| formula | symmetry | case | method | remark | result | experiment |
|---|---|---|---|---|---|---|
| NaLuTe2 | No. 166 | - | DFT (r2SCAN) | - | volume 31 Å³/atom | - |
| Ba2PbF6 | Immm | +1.6% biaxial strain in the (010) plane | DD-RSH-CAM | - | calculated band gap 8.8 eV | - |
| Nb2AlN | No. 166 | - | SevenNet-0 (machine-learned potential) | doubtful: it relaxed to a cell whose proportions differ from the given one's by over 8% | bulk modulus 193 GPa | - |
| Hf2CN | No. 59 | - | PET-MAD-S 1.6 (machine-learned potential) | - | formation energy -1.6 eV/atom | - |
| zinc telluride (ZnTe) | - | - | DFT (r2SCAN) | - | volume 29 Å³/atom | volume 28.22 Å³/atom (diffraction) |
| In4Al3As2Sb5 | R3m | - | PET-OMat-S (machine-learned potential) | - | lowest optical phonon at the zone centre (negative if imaginary) 22.26 cm⁻¹ | - |
| ZrW2O8 | P-3m1 | - | PET-OMat-S+D3(BJ) (machine-learned potential) | - | lowest optical phonon at the zone centre (negative if imaginary) 43.16 cm⁻¹ | - |
| Ge3PO4F3 | No. 1 | - | SevenNet-0 (machine-learned potential) | - | volume 18 Å³/atom | - |
| OsPt4 | I4/m | - | DFT (PBEsol) | without LO-TO splitting | highest zone-center phonon 186 cm-1 | - |
| TaRhPtPd | I-4m2 | - | SevenNet-0 (machine-learned potential) | without LO-TO splitting | highest zone-center phonon 164 cm-1 | - |
| MgHg5S3Se3 | No. 156 | - | PET-MAD-S 1.6+D3(BJ) (machine-learned potential) | - | formation energy -0.5 eV/atom | - |
| Cs2KRbAu4Se4 | Imm2 | - | DFT (PBEsol) | - | mean electronic relative permittivity 4.879; long-wavelength refractive index (mean over directions) 2.209 | - |